How well do first-principles methods describe MnSiO3 (P21/c)?

Volume. Calculations give 11.74 Å³/atom with hybrid DFT (HSE06), 11.12 Å³/atom with DFT (LDA), 11.83 Å³/atom with AM05, 11.73 Å³/atom with PBE0, 12.21 Å³/atom with BEEF-vdW, 11.65 Å³/atom with r2SCAN+U, at 300 K with vibrations, 11.87 Å³/atom with rVV10, 11.52 Å³/atom with DFT (r2SCAN), 11.61 Å³/atom with optB86b-vdW, 11.66 Å³/atom with revTPSS, 12.48 Å³/atom with vdW-DF2, 12.21 Å³/atom with DFT-PBE, 11.56 Å³/atom with DFT-PBEsol and 11.48 Å³/atom with SCAN. In the lab it is 11.39 Å³/atom (diffraction).

Density. Calculations give 3.78 g/cm³ with r2SCAN+U and 3.85 g/cm³ with r2SCAN+U+rVV10. Experiment gives 3.819 g/cm³ (primitive clinopyroxene).

Bulk modulus. Calculations give 75.3 GPa with B3LYP, 53.1 GPa with vdW-DF2, Reuss's bound, as under hydrostatic pressure, 80 GPa with r2SCANh, 84 GPa with rVV10, 53.7 GPa with DFT-PBE, 116 GPa with BLYP, 59.7 GPa with BEEF-vdW, Reuss's bound, as under hydrostatic pressure, 87.8 GPa with DFT (LDA), 79.8 GPa with DFT-PBEsol, 93.6 GPa with DFT (r2SCAN), 81.8 GPa with MS2, Reuss's bound, as under hydrostatic pressure, 33.5 GPa with PBE, Reuss's bound, as under hydrostatic pressure, 113 GPa with revPBE and 89.1 GPa with r2SCAN+rVV10. Measurements give 102 GPa (clinopyroxene P21/c).